DFT results

Compound, Space group, System, Functional, Remark, Electron affinity [eV], experiment
YLuCl6, "C2, no. 5", "two-dimensional crystal, 3 layers", r2SCAN+D3(BJ)-ATM, -, 3.2, -
In2SbI, "P6_3mc, no. 186", "two-dimensional crystal, 1 layer", r2SCAN+D3(BJ), doubtful, 3.7, -
beta-Ge3N4, P63/m, "(0001) surface, 6.2 Å film", DFT-PBE, -, 5.2, -
(11-20) PbCdSSe surface, "R3m, no. 160", 4.2 Å film, DFT-PBE, -, 3.5, -
(11-20) Sc2CS surface, "P3m1, no. 156", 5.6 Å film, DFT-PBEsol, -, 2.5, -
rutile GeO2, P42/mnm, "(100) surface, 11.1 Å film", rSCAN, -, 6.2, -
(11-20) wurtzite zinc telluride surface, -, 4.2 Å film, HSE06@PBE, -, 2.5, "ZnTe (cubic, F-43m): electron affinity = 3.5 eV"
α-GeSe, Pnma, "sheet, 4 layers", HSE06@PBE, -, 3.5, GeSe (Pnma): electron affinity = 4.27 eV (ionisation energy less the band gap)
(010) BeCd4Se2Te3 surface, "Cm, no. 8", 4.3 Å film, DFT-PBEsol, -, 3.5, -
r-boron nitride, "R3m, no. 160", "two-dimensional crystal, 3 layers", vdW-DF-C09, doubtful, 1.7, "BN (cubic, F-43m): electron affinity = -0.3 eV"
In2AlAs3, P3m1, "(11-20) surface, 8.5 Å film", DFT (LDA), -, 4.3, -
ScAlN2, P3m1, "(11-20) surface, 5.0 Å film", revPBE, -, 2.4, -
(11-20) KCaCO3F surface, "P-6m2, no. 187", 5.2 Å film, WC, -, 0.9, -
Ga2TeSe, R3m, "sheet, 3 layers", PBE+D3(BJ), doubtful, 3.9, -
(110) rutile titania surface, -, 6.5 Å film, DFT-r2SCAN, -, 5.0, "TiO2 (rutile, P42/mnm): electron affinity = 4 eV"
WSSe, "P-3m1, no. 164", "two-dimensional crystal, 2 layers", vdW-DF-cx, doubtful, 3.5, -
(001) rock-salt zinc(II) oxide surface, "Fm-3m, no. 225", 12.8 Å film, PBEsol+D3(BJ), -, 3.8, ZnO (P63mc): electron affinity = 4.2 eV (approximate)
(001) strontium zinc oxide surface, "Pnma, no. 62", 11.3 Å film, DFT-PBEsol, -, 3.5, -
(001) tetragonal scheelite BVO surface, -, 11.6 Å film, DFT-PBEsol, -, 5.1, -
(11-20) Ga2Al3As4Sb surface, "R3m, no. 160", 6.2 Å film, PBE+D3(BJ), -, 4.7, -
(11-20) GaAlPSb surface, "R3m, no. 160", 6.2 Å film, DFT-PBE, -, 4.8, -
(111) antifluorite potassium telluride surface, -, 9.5 Å film, DFT-PBE, -, 1.5, -
MgZn3S2Se2, P3m1, "(11-20) surface, 4.0 Å film", PW91, -, 3.2, -
(001) lanthanum niobate surface, "I4_1/a, no. 88", 11.7 Å film, DFT-PBE, -, 3.0, -
(110) Ti2N2O surface, "Cmc2_1, no. 36", 20.5 Å film, DFT-PBE, -, 2.6, -
magnesium fluoride, -, "(100) thin film, about 9 Å thick, with H for the outermost F", HSE06@PBE, -, 1.7, -
(001) AgAsO2 surface, "C2, no. 5", 18.9 Å film, DFT-PBEsol, -, 2.9, -
TiSn3Se8, "P2/m, no. 10", "two-dimensional crystal, 2 layers", r2SCAN+rVV10, -, 5.9, -
Ge2SeTe, "P2_1/m, no. 11", "two-dimensional crystal, 2 layers", PBE0@PBE, "doubtful: the cells may differ in a second way, such as a distortion that only some of them made, so their differences needn't come from the stated change", 3.4, -
(100) IrSbTe surface, "Pca2_1, no. 29", 12.8 Å film, HSE06@PBE, -, 4.5, -
BiSbSeTe2, R3m, "sheet, 1 layer", PBE+D3(BJ), doubtful, 4.4, -
HfO2, -, "(100) film, about 8 Å thick, with Se for the outermost O", DFT-PBE, -, 4.8, -